How well do first-principles methods describe DyNi4As2 (P42/mnm)?

Lattice constant c: calculated: PBE 3.78 Å | expt.: 3.76 Å (X-ray diffraction)
Lattice constant a: calculated: PBE 7.229 Å | expt.: 7.239 Å (Fe4ZrSi2 type)